First-principles data

Within LDA, a sheet of ZnBi2F12 is found to have an ionization energy of 10.43 eV.
half-Heusler SnCoTa in F-43m was studied in PBEsol, where its computed direct gap E_g,dir equals 1.482 eV.
Within r2SCAN, a neutral Zn-on-V antisite in V2Ir3Zn in P4/mmm (24-atom cell) is found to have an average outward displacement of the defect's nearest neighbors of -0.009 Å and a maximum host-atom displacement Δr_max of 0.110 Å.
IrMg6 in Cmcm was studied in PBEsol, where its mean density of states in a window of roughly ±0.4 eV centred on E_F equals 0.456 states/eV per atom.
Zr4YN4 (001) in I4/m (9.1-Å-thick slab) was studied in r2SCAN, where its mean density of states in a window of roughly ±0.2 eV centred on E_F equals 0.480 states/eV per atom.
Within r2SCAN, Zn substituting for Tl in FeCrTl2F6 in I4/mmm (1 out of 6) is found to have a length of lattice vector a of 5.870 Å, a c lattice constant of 8.417 Å, an average distance from the dopant site to its 12 nearest neighbors of 3.010 Å and a relative change in mean atomic volume of -3.609 %.
Within r2SCAN50, a neutral Ba vacancy (site 2 of 2) in Ba8AgAs5 in I-4 (28-atom cell) is found to have a computed maximum gap around the Fermi energy of 3.060 eV and a computed ε(lowest unoccupied) − ε(highest occupied) of 3.060 eV.
Experiment gives bulk TeO2 (α, P41212) an optical gap of 3.75 eV. Within HSE06, the (010) surface of TeO2 in Fdd2 (10.6 Å film) is found to have a computed bandgap energy of 4.56 eV.
Within r2SCAN, Rh substituting for Fe in Al2Fe in Fddd (1 out of 16) (remark: doubtful: the moment doesn't fit the electron count, so bands are partly filled on this k-mesh) is found to have a net μ_spin per cell of 0.852 μB and a highest spin moment of any atom of 1.776 μB.
Pd3Co5 in I4/mmm was studied in PBEsol, where its E_f equals 0.10 eV/atom.
In experiments on Co2B (I4/mcm), the ordered moment is 0.764 μB (for Co, saturation magnetization). Co2B in I4/mcm was studied in LDA, where its mean density of states in a window of roughly ±0.4 eV centred on E_F equals 1.120 states/eV per atom, its spin polarisation in the vicinity of the Fermi level equals -42.13 % and its highest spin moment of any atom equals 0.817 μB.
CdZnMgSe2Te in Cmc21 was studied in GLLB-SC, where its hole effective mass m_h* harmonically averaged over directions equals 0.365 m₀.
Within HSE06, Pb2AcNaSe4 in I-4m2 is found to have a D_calc of 6.856 g/cm³, an average nearest-neighbor distance of 3.079 Å, a length of lattice vector a of 6.205 Å, a c lattice constant of 12.34 Å and an average distance between Se and its 6 nearest neighbours of 3.096 Å.
ordered Cd0.5Zn0.5S0.75Se0.25 in Cm was studied in HSE06, where its D_calc equals 4.699 g/cm³, its average nearest-neighbor distance equals 2.417 Å, its length of lattice vector a equals 14.95 Å, its lattice parameter b equals 4.037 Å, its c lattice constant equals 7.028 Å and its conventional unit cell angle β equals 117.9 degrees.
AlCoMn2 (110) in P4mm (4.0-Å-thick slab) was studied in HSE06 (remark: doubtful), where its spin polarisation in the vicinity of the Fermi level equals 1.00 %.
Within r2SCAN, MnCu4Te4 in I-42m is found to have a net magnetic moment μ of 0.41 Bohr magnetons per atom.